{"compound": "Al2Ru", "space_group": "Fm-3m", "method": "DFT (PBEsol)", "density [g/cm³]": 5.224, "mean distance to the nearest neighbour [Å]": 2.520, "lattice constant a [Å]": 5.820, "mean distance from the Ru site to its 8 nearest neighbours [Å]": 2.520, "experiment": "Al2Ru (Fddd): density = 6.206 g/cm³ (X-ray)"}
{"compound": "FePt (iron platinum)", "space_group": "R-3m", "method": "DFT (PBE)", "volume [Å³ per atom]": 14.1, "experiment": "FePt (P4/mmm): volume = 13.80 Å³/atom (diffraction)"}
{"compound": "In4NPAs2", "space_group": "R3m", "method": "PET-MAD-S 1.6 (machine-learned potential)", "volume [Å³ per atom]": 24.2}
{"compound": "AgCuIn2Se2S2", "space_group": "P-4", "system": "+1.6% biaxial strain in the (100) plane, other dimensions held", "method": "PET-MAD-S 1.6 (machine-learned potential)", "energy relative to the unstrained cell [meV/atom]": 4.652, "mean in-plane stress, positive in tension [GPa]": 1.826}
{"compound": "RuCoCuAl3", "space_group": "Amm2", "method": "DFT (PBE)", "lattice constant a [Å]": 3.006, "lattice constant b [Å]": 4.135, "lattice constant c [Å]": 12.47, "density [g/cm³]": 6.520, "mean distance to the nearest neighbour [Å]": 2.524, "shortest distance from Cu to its first shell of neighbours [Å]": 2.557}
{"compound": "cubic perovskite calcium metastannate", "space_group": "Pm-3m", "method": "DFT (PBE)", "remark": "doubtful", "hole mass (harmonic mean over directions) [m_e]": 1.042}
{"compound": "TiTa4NbC6", "space_group": "Cm", "system": "-1.5% uniaxial strain along [010]", "method": "PET-OMAD-S (machine-learned potential)", "energy relative to the unstrained cell [meV/atom]": 2.853, "uniaxial stress, positive in tension [GPa]": -5.579}
{"compound": "Nb2TiVO8", "space_group": "Cmm2", "method": "DFT (PBE)", "magnetic moment [μB per atom]": 0.24}
{"compound": "ordered RuGe0.25Si0.75", "space_group": "R3", "system": "+4.5% uniaxial strain along [0001], other dimensions held", "method": "DFT (PBEsol)", "mean distance to the nearest neighbour [Å]": 2.406, "shortest distance from Ge to its first shell of neighbours [Å]": 2.487, "longest distance from Ge to its first shell of neighbours [Å]": 3.002}
{"compound": "WS2 (tungsten(IV) sulfide)", "system": "2D slab, +0.5% biaxial strain in its plane", "method": "Stillinger-Weber (force field)", "energy relative to the unstrained cell [meV/atom]": 0.680, "mean in-plane stress, positive in tension [N/m]": 0.764}
{"compound": "orthorhombic silicon(IV) sulfide", "method": "r2SCAN+D3(BJ)", "volume [Å³ per atom]": 24.3, "experiment": "volume = 24.96 Å³/atom (diffraction)"}
{"compound": "SnI4", "space_group": "P-43m", "method": "rev-vdW-DF2", "shear modulus (Hill average) [GPa]": 3.78, "Young's modulus (Hill average) [GPa]": 9.30, "elastic constant C11 [GPa]": 9.35, "elastic constant C12 [GPa]": 3.96, "elastic constant C44 [GPa]": 4.74}
{"compound": "Cu3O2Se", "space_group": "P-6m2", "method": "MACE-MPA-0 (machine-learned potential)", "formation energy [eV per atom]": -0.31}
{"compound": "In2GaAs3", "space_group": "I-4m2", "system": "-2.4% biaxial strain in the (001) plane, other dimensions held", "method": "PET-OMat-S (machine-learned potential)", "lowest optical phonon at the zone centre (negative if imaginary) [cm⁻¹]": 44.45}
{"compound": "PbTiO3", "space_group": "Amm2", "method": "DFT (PBE)", "volume [Å³ per atom]": 13.0, "experiment": "PbTiO3 (P4mm): volume = 12.62 Å³/atom (298 K, diffraction)"}
{"compound": "rock-salt rubidium bromide", "space_group": "Fm-3m", "method": "DFT (PBE)", "formation energy [eV per atom]": -1.85, "experiment": "formation enthalpy = -389.2 kJ/mol (298 K)"}
{"compound": "GaAlO3", "space_group": "R3c", "system": "+0.8% uniaxial strain along [0001]", "method": "DFT (PBEsol)", "hole mass (harmonic mean over directions) [m_e]": 1.462, "energy relative to the unstrained cell [meV/atom]": 0.554, "uniaxial stress, positive in tension [GPa]": 2.724}
{"compound": "Ta2NbP3", "space_group": "P-6m2", "method": "DFT (PBE)", "density of states within about 0.2 eV of the Fermi level [states/eV per atom]": 0.173}
{"compound": "Si7C", "space_group": "P-43m", "system": "+2% uniaxial strain along [001]", "method": "LAK", "density of states within about 0.2 eV of the Fermi level [states/eV per atom]": 0.012}
{"compound": "C15 CaAl2", "system": "+2% biaxial strain in the (001) plane", "method": "PET-OMAD-S (machine-learned potential)", "volume [Å³ per atom]": 21.5, "experiment": "unstrained CaAl2 (Fd-3m): volume = 21.49 Å³/atom (diffraction)"}
{"compound": "Ga2AlN3", "space_group": "P3m1", "system": "+1.5% biaxial strain in the (0001) plane", "method": "SevenNet-l3i5+D3(BJ) (machine-learned potential)", "volume [Å³ per atom]": 11.4}
{"compound": "Mo6IrAu", "space_group": "Pm-3", "system": "+1% biaxial strain in the (110) plane", "method": "rev-vdW-DF2", "density of states within about 0.2 eV of the Fermi level [states/eV per atom]": 1.072}
{"compound": "TaSbO5", "space_group": "I4mm", "system": "at 1.5 GPa", "method": "DFT (PBE)", "lattice constant a [Å]": 5.314, "lattice constant c [Å]": 9.209, "density [g/cm³]": 4.888, "mean distance to the nearest neighbour [Å]": 1.901, "shortest distance from O to its first shell of neighbours [Å]": 1.860, "longest distance from O to its first shell of neighbours [Å]": 1.930}
{"compound": "Si3GeN4SeO", "space_group": "P1", "method": "mBJ", "electron effective mass [electron masses]": 0.75}